Calculated properties

[MS-PBEl] La2CdCuSi2 (space group P-6m2): atomic volume = 23.2 A^3/atom
[r2SCAN meta-GGA] TiCd2O4 (space group C2/m, monoclinic): atomic volume = 12.0 A^3/atom
[HSE06 hybrid DFT] Al3Cu2Ag (space group P-3m1, trigonal): atomic volume = 14.5 A^3/atom
[r2SCAN meta-GGA] ZnAu2Sc3 (space group P4/mmm, tetragonal): atomic volume = 19.0 A^3/atom
[AM05] MnAl5 (space group Amm2): atomic volume = 14.1 A^3/atom
[DFT (PBEsol)] Hf3B4 (space group Immm, orthorhombic): atomic volume = 11.4 A^3/atom
[DFT (PBEsol)] Nb2GaC MAX phase (space group P63/mmc), -0.75% biaxial strain in the (0001) plane: atomic volume = 14.1 A^3/atom
[PET-OMat-S+D3(BJ) (machine-learned potential)] MgCdSTe (space group P3m1), +0.5% uniaxial strain along [0001]: atomic volume = 28.7 A^3/atom
[GFN1-xTB (tight binding)] ordered GaP0.8Sb0.2 (space group Cm, monoclinic): atomic volume = 23.6 A^3/atom
[HSE06 hybrid DFT] BiSnCa2 (space group P4/mmm, tetragonal): atomic volume = 29.6 A^3/atom
[r2SCAN meta-GGA] Nb3WC3 (space group R3m, rhombohedral): atomic volume = 12.1 A^3/atom
[r2SCAN meta-GGA] RaAsH (space group R3m, rhombohedral): atomic volume = 28.8 A^3/atom
[WC] AuRhCuZn (space group F-43m): atomic volume = 13.7 A^3/atom
[r2SCAN meta-GGA] RhEuSi (space group P4/nmm, tetragonal): atomic volume = 20.6 A^3/atom
[r2SCAN meta-GGA] Mo3WN2 (space group Pmm2), +2% uniaxial strain along [001]: atomic volume = 12.1 A^3/atom
[vdW-DF-cx] MgO (space group Fm-3m, cubic): atomic volume = 9.7 A^3/atom [experiment: volume 9.34 Å³/atom (diffraction)]
[MACE-MPA-0 (machine-learned potential)] orthorhombic B19 NiTi: atomic volume = 13.5 A^3/atom [experiment: NiTi (P21/m): volume 13.64 Å³/atom (diffraction)]
[DFT (PBEsol)] YLa2Al (space group P4mm, tetragonal): atomic volume = 28.7 A^3/atom
[HSE06 hybrid DFT] Be3CdS2Te2 (space group Pm, monoclinic): atomic volume = 20.9 A^3/atom
[AM05] MoPt (space group Pmma): atomic volume = 14.8 A^3/atom
[DFT-LDA] CdCu2GeSe2Te2 (space group C2, monoclinic): atomic volume = 25.1 A^3/atom
[r2SCAN meta-GGA] LuBa2PO6 (space group Fm-3m, cubic): atomic volume = 12.6 A^3/atom
[HISS+SOC] Ni2Mo (space group Cmcm, orthorhombic): atomic volume = 11.7 A^3/atom
[AM05] V3Mn (space group Cmmm): atomic volume = 12.2 A^3/atom